{"formula": "VO2F", "sg": "Cmcm", "xc": "r2SCAN, of the electrons alone, at long wavelengths", "refractive index": 2.227, "birefringence Δn": 0.860}
{"formula": "KCoIO6", "sg": "P312", "xc": "PBE+U, of the electrons alone, at long wavelengths", "refractive index": 2.142, "birefringence Δn": 0.782}
{"formula": "Hg2TaBr6", "sg": "P-1", "xc": "r2SCAN, of the electrons alone, at long wavelengths", "refractive index": 2.512, "birefringence Δn": 0.767}
{"formula": "LiAlSiO4", "sg": "Pc", "experiment": "LiAlSiO4 (eucryptite): size of the birefringence 0.014 (at 589 nm); LiAlSiO4 (α-eucryptite): refractive index 1.572 (single crystal, at 589 nm, single value)", "xc": "r2SCAN, of the electrons alone, at long wavelengths", "refractive index": 1.567, "birefringence Δn": 0.014}
{"formula": "NaC4N3", "sg": "R-3c", "xc": "r2SCAN, of the electrons alone", "refractive index": 1.631, "birefringence Δn": 0.282}
{"formula": "AlOCl", "sg": "Pmmn", "xc": "HSE06+D3, of the electrons alone, at long wavelengths", "refractive index": 1.711, "birefringence Δn": 0.125}
{"formula": "AgBrCl", "sg": "C2/m", "xc": "r2SCAN, of the electrons alone", "refractive index": 2.473, "birefringence Δn": 1.227}
{"formula": "MgBeSi2N4", "sg": "Pc", "xc": "r2SCAN, of the electrons alone, at long wavelengths", "refractive index": 2.047, "birefringence Δn": 0.019}
{"formula": "alpha-Sr2CrO4", "xc": "PBE+U, of the electrons alone, at long wavelengths", "refractive index": 2.449, "birefringence Δn": 0.162}
{"formula": "NaTlF4", "sg": "I4_1/amd", "xc": "r2SCAN, of the electrons alone", "refractive index": 1.653, "birefringence Δn": 0.058}
{"formula": "SCl4", "sg": "P-1", "xc": "r2SCAN, of the electrons alone", "refractive index": 1.923, "birefringence Δn": 0.270}
{"formula": "RbK2AuSi4", "sg": "Pmmn", "xc": "r2SCAN, of the electrons alone, at long wavelengths", "refractive index": 2.873, "birefringence Δn": 1.454}
{"formula": "AlP3O9", "sg": "P2_1/c", "experiment": "AlP3O9 (I-43d): refractive index 1.545 (powder, at 589 nm, grain immersion)", "xc": "r2SCAN, of the electrons alone, at long wavelengths", "refractive index": 1.433, "birefringence Δn": 0.009}
{"formula": "NaSi2BO6", "sg": "C2", "xc": "r2SCAN, of the electrons alone, at long wavelengths", "refractive index": 1.543, "birefringence Δn": 0.004}
{"formula": "SbTeI", "sg": "P3m1", "xc": "r2SCAN, of the electrons alone", "refractive index": 3.589, "birefringence Δn": 0.970}
{"formula": "Rb6AlSb3", "sg": "P2_1/m", "xc": "r2SCAN, of the electrons alone, at long wavelengths", "refractive index": 2.471, "birefringence Δn": 0.394}
{"formula": "PbCO3", "sg": "R3m", "experiment": "PbCO3 (cerussite, Pnma): refractive index 2.08 (at 589 nm, single listed value), size of the birefringence 0.274 (single crystal, natural gem mineral)", "xc": "r2SCAN, of the electrons alone, at long wavelengths", "refractive index": 2.020, "birefringence Δn": 0.307}
{"formula": "Cs3Au3As2", "sg": "R-3m", "xc": "r2SCAN, of the electrons alone, at long wavelengths", "refractive index": 2.614, "birefringence Δn": 0.349}
{"formula": "BSF", "sg": "P3m1", "xc": "r2SCAN, of the electrons alone", "refractive index": 1.975, "birefringence Δn": 0.557}
{"formula": "Cs2NaMoF6", "sg": "Fm-3m", "xc": "PBE+U, of the electrons alone", "refractive index": 1.536, "birefringence Δn": 0.000}
{"formula": "rhombohedral AsI3", "sg": "R-3", "experiment": "refractive index 2.59 (at 589 nm, greatest principal value)", "xc": "r2SCAN, of the electrons alone", "refractive index": 2.466, "birefringence Δn": 0.313}
{"formula": "SrTa2O6", "sg": "P6_3/mcm", "xc": "r2SCAN, of the electrons alone", "refractive index": 1.934, "birefringence Δn": 0.292}
{"formula": "BePO3F", "sg": "R3", "xc": "r2SCAN, of the electrons alone", "refractive index": 1.328, "birefringence Δn": 0.030}
{"formula": "Be3O2F2", "sg": "Cmc2_1", "xc": "r2SCAN, of the electrons alone", "refractive index": 1.538, "birefringence Δn": 0.055}
{"formula": "tetragonal MnV2O4", "sg": "I4_1/a", "xc": "PBEsol+U, of the electrons alone, at long wavelengths", "refractive index": 2.406, "birefringence Δn": 0.092}
{"formula": "KBaNbO4", "sg": "C2/m", "xc": "r2SCAN, of the electrons alone", "refractive index": 1.752, "birefringence Δn": 0.053}
{"formula": "CsH4F5", "sg": "Fdd2", "xc": "r2SCAN, of the electrons alone, at long wavelengths", "refractive index": 1.333, "birefringence Δn": 0.022}
{"formula": "LiLa(CN2)2", "sg": "I4/mcm", "xc": "r2SCAN, of the electrons alone", "refractive index": 2.035, "birefringence Δn": 0.578}
{"formula": "(H3O)Cl·H2O", "sg": "Pm", "xc": "r2SCAN, of the electrons alone", "refractive index": 1.518, "birefringence Δn": 0.133}
{"formula": "wolframite InTaO4", "sg": "P2/c", "xc": "r2SCAN, of the electrons alone", "refractive index": 2.121, "birefringence Δn": 0.080}
{"formula": "YbZrF6", "sg": "Fm-3m", "xc": "r2SCAN, of the electrons alone", "refractive index": 2.341, "birefringence Δn": 0.000}
{"formula": "Ga(SO4)F", "sg": "Cm", "xc": "r2SCAN, of the electrons alone, at long wavelengths", "refractive index": 1.577, "birefringence Δn": 0.094}